Compound; Space group; experiment; Method; Remark; Result
inverse spinel dicadmium stannate; Imma, orthorhombic; -; r2SCAN+D3(BJ)-ATM; -; formation energy from the elements -1.55 eV per atom
Cd1 Mg1 O2; I-42d, tetragonal; -; TASK; -; directional harmonic mean hole mass ⟨1/mh*⟩⁻¹ 1.427 m_0
ZnFeP2O7; P1; -; WC; -; max. atomic spin moment ms 3.628 μB
Ca2Ge3O8; C2/m; -; SevenNet-0 (machine-learned potential); -; formation energy from the elements -2.21 eV per atom
Pt5In; P2/m; -; r2SCAN meta-GGA; -; cell volume per atom 15.9 Å^3/atom
hexagonal magnesium diboride; -; plasma energy = 6.3 eV (in the basal plane, 295 K, ellipsometry and reflectivity), plasma energy = 6.3 eV (roughly, along c, from the spectral weight below 1.7 eV, at room temperature, by ellipsometry and reflectivity, on a single crystal); r2SCAN+D3(BJ); -; "density of electronic states g(E) within roughly 0.4 eV on either side of the Fermi level 0.212 states/eV per atom; direction-averaged Drude plasma frequency 7.195 eV; Drude plasma frequency for light polarized in the basal plane 7.311 eV; intraband plasma frequency ωp (E ∥ c) 6.957 eV; directionally averaged resistivity–mean free path product 9.104 10⁻¹⁶ Ω m²; in-plane ρ0 × λ (⊥ c) 8.525 10⁻¹⁶ Ω m²"
Al1 Cs1 F6 Zn1; P312, trigonal; -; r2SCAN+SOC; -; calculated bandgap 6.25 eV
Ba7 Si16 Sr1; Pm, monoclinic; -; HSE06 hybrid DFT; -; calculated bandgap 1.33 eV
Ni1 Pt1 V6; Pm-3, cubic; -; HSE06 hybrid DFT; -; calculated bandgap 0.00 eV
Cu3 Mo3 Rh2; Amm2, orthorhombic; -; AM05; doubtful: it includes the strain energy of another functional's geometry; formation energy from the elements 0.17 eV per atom
Bi1 Rb1 S2; R-3m, rhombohedral; band gap = 1.36 eV (300 K, thermal gap); B3LYP; -; calculated bandgap 2.49 eV
In3AlGa2P6; C2/m; -; GGA-PBEsol; -; "shear sound speed (polycrystalline) 2.386 km/s; θD^el 303.2 K"